We ran vdW-DF3-opt1 on intermetallic Pt2Sn3 (P63/mmc) and found that its density of electronic states g(E) within roughly 0.4 eV on either side of the Fermi level is 0.343 states/eV per atom. When Si-site Te in orthorhombic magnesium silicon nitride (1 out of 8) is calculated with TASK, the theoretical widest DOS gap near the Fermi level EF is 2.602 eV and the theoretical ε(lowest unoccupied) − ε(highest occupied) is 2.602 eV. In the lab, undoped MgSiN2 (wurtzite-type superstructure, orthorhombic, Pna21) shows a band gap of 5.6 eV (powder, X-ray absorption and emission spectroscopy).